DFT results

Task: estimate the PBE0 result for hcp Sc (space group P63/mmc).
Answer: spin moment of scandium 0.47 Bohr magnetons

Task: estimate the PBE0 result for tetragonal Sc2Co (space group I4/mcm).
Answer: spin moment of scandium 0.01 Bohr magnetons and spin moment of cobalt 1.58 Bohr magnetons

Q: What does HSEsol give for hexagonal Sc2Al (space group P63/mmc)?
A: The spin moment of scandium is 0.25 Bohr magnetons.

Task: estimate the rev-vdW-DF2 result for Ni3Sn-type Sc3In.
Answer: spin moment of scandium 0.32 Bohr magnetons
As measured, Sc3In (P63/mmc) has an ordered moment of 0.051 μB (for Sc, magnetisation).

Task: estimate the r2SCAN0 result for C15 ScCo2.
Answer: spin moment of scandium 0.53 Bohr magnetons and spin moment of cobalt 2.10 Bohr magnetons

Q: What does r2SCAN+D3 give for MgZn2-type ScFe2?
A: The spin moment of scandium is 0.72 Bohr magnetons and the spin moment of iron is 2.44 Bohr magnetons.

Q: What does PBEsol give for cubic Laves phase ScNi2?
A: The spin moment of scandium is 0.00 Bohr magnetons and the spin moment of nickel is 0.00 Bohr magnetons.